DFT results

[GGA-PBEsol] cubic NbO (Pm-3m, #221), at 5 GPa: room-temperature resistivity = 13.6 μΩ·cm [expt.: NbO (Pm-3m) at ambient pressure: resistivity = 21 μΩ cm (295 K)]
[GGA-PBEsol] trigonal Zr2TiVN4 (P3m1, #156): room-temperature resistivity = 54.8 μΩ·cm
[r²SCAN] W2AlC (P63/mmc), on the lattice of Ti2AlC: room-temperature resistivity = 40.5 μΩ·cm
[GGA-PBEsol] orthorhombic Sc2C (Pnnm, #58) (remark: doubtful): room-temperature resistivity = 160.4 μΩ·cm
[r²SCAN] rhombohedral ZnGeAs2 (R3m, #160) (remark: doubtful): room-temperature resistivity = 71.7 μΩ·cm
[r²SCAN] rhombohedral LaHfP2 (R-3m, #166), on the lattice of SrHfP2: room-temperature resistivity = 21.0 μΩ·cm
[r²SCAN] tetragonal ScRhIn5 (P4/mmm, #123): room-temperature resistivity = 15.3 μΩ·cm
[GGA-PBEsol] cubic SrPdAg4 (F-43m, #216): room-temperature resistivity = 16.3 μΩ·cm
[r²SCAN] orthorhombic Au4CuAl (Cmmm, #65): room-temperature resistivity = 8.9 μΩ·cm
[GGA-PBEsol] tetragonal Pd2CuIn (P4/mmm, #123): room-temperature resistivity = 6.8 μΩ·cm
[GGA-PBEsol] tetragonal CuInSn (P4/nmm, #129): room-temperature resistivity = 9.5 μΩ·cm
[GGA-PBEsol] orthorhombic Ta2AuAl (Cmm2, #35): room-temperature resistivity = 31.2 μΩ·cm
[r²SCAN] CaZnGe (P4/nmm), on the lattice of CaZnSn (remark: doubtful): room-temperature resistivity = 82.7 μΩ·cm
[GGA-PBEsol] rhombohedral Ti4C3 (R3m, #160) (remark: doubtful): room-temperature resistivity = 92.7 μΩ·cm
[r²SCAN] tetragonal BaCaMo2N2 (P-4m2, #115): room-temperature resistivity = 23.6 μΩ·cm
[r²SCAN] rhombohedral Ta6C3N (R3, #146): room-temperature resistivity = 80.4 μΩ·cm
[GGA-PBEsol] hexagonal Sc2WB6 (P6/mmm, #191): room-temperature resistivity = 10.9 μΩ·cm
[GGA-PBEsol] orthorhombic Ti2TaAl5 (Pmmm, #47): room-temperature resistivity = 14.1 μΩ·cm
[r²SCAN] TaWN2 (P-6) (remark: doubtful): room-temperature resistivity = 111.4 μΩ·cm
[r²SCAN] trigonal Zr2TiNbN4 (P3m1, #156): room-temperature resistivity = 49.2 μΩ·cm
[r²SCAN] CaCu2Ge2 (I4/mmm): room-temperature resistivity = 9.9 μΩ·cm
[r²SCAN] PtPd (I41/amd): room-temperature resistivity = 16.1 μΩ·cm
[r²SCAN] Pd4AuCuSn2 (Amm2): room-temperature resistivity = 16.4 μΩ·cm
[r²SCAN] orthorhombic Zr4N3 (Cmmm, #65), on the lattice of Ti4N3: room-temperature resistivity = 16.9 μΩ·cm
[GGA-PBEsol] tetragonal Hf2WB2 (P4/mbm, #127): room-temperature resistivity = 13.5 μΩ·cm
[GGA-PBEsol] Rh2PdAl (I4/mmm), on the lattice of Rh2PdSn: room-temperature resistivity = 73.3 μΩ·cm
[r²SCAN] tetragonal BaMg2Zn2 (I4/mmm, #139): room-temperature resistivity = 23.3 μΩ·cm
[r²SCAN] tetragonal IrCu (P4mm, #99): room-temperature resistivity = 18.1 μΩ·cm
[GGA-PBEsol] orthorhombic BaNi2P4 (Immm, #71): room-temperature resistivity = 23.2 μΩ·cm
[r²SCAN] hexagonal HfZnNiAl (P63mc, #186): room-temperature resistivity = 56.7 μΩ·cm
[r²SCAN] tetragonal Zr2InAl (P4/mmm, #123): room-temperature resistivity = 20.7 μΩ·cm
[GGA-PBEsol] MgZr2Rh (P4mm): room-temperature resistivity = 18.4 μΩ·cm